First-principles data

Compound	Symmetry	System	Functional	Cell volume per atom [Å3/atom]	measured
orthorhombic InAsTe	Pnma, no. 62	-	r²SCAN	31.9	-
triclinic Zn₂V₄O₉	P1̄, no. 2	-	r2SCAN+U	10.1	-
Ge3O5(O2)	P1	no spin	r²SCAN	13.9	-
orthorhombic Sc₄As₃Se	Cmmm, no. 65	-	r²SCAN	20.5	-
orthorhombic SrAuCd	Pnma, no. 62	-	r²SCAN	26.1	-
TlInS₂-II	-	-	r2SCAN+rVV10	23.8	volume 23.39 Å³/atom (diffraction)
ScSi3	Cmcm	-	GGA-PBEsol	16.1	-
monoclinic Ta₁₁PtSi₂₄	C2, no. 5	-	r²SCAN	14.3	-
orthorhombic Sr₃Ni₄Ge₄	Immm, no. 71	-	r²SCAN	19.8	-
tetragonal NiZnAl₄	I4₁/amd, no. 141	-	r²SCAN	16.0	-
monoclinic Y₂Ir₂Si	C2/c, no. 15	-	r²SCAN	19.7	-
ZrNiAl-type LaPdSn	-	-	r²SCAN	24.0	-
orthorhombic Ca₂GeO₄	Pbam, no. 55	-	r2SCAN+rVV10	11.7	Ca2GeO4 (Pnma): volume 14.46 Å³/atom (295 K, diffraction)
tetragonal CaZn₂AlSi	I4mm, no. 107	-	r²SCAN	18.5	-
orthorhombic TiMn₂B₄	Immm, no. 71	-	r²SCAN	8.5	-
rhombohedral ScHf₄N₅	R3̄m, no. 166	-	GGA-PBEsol	11.3	-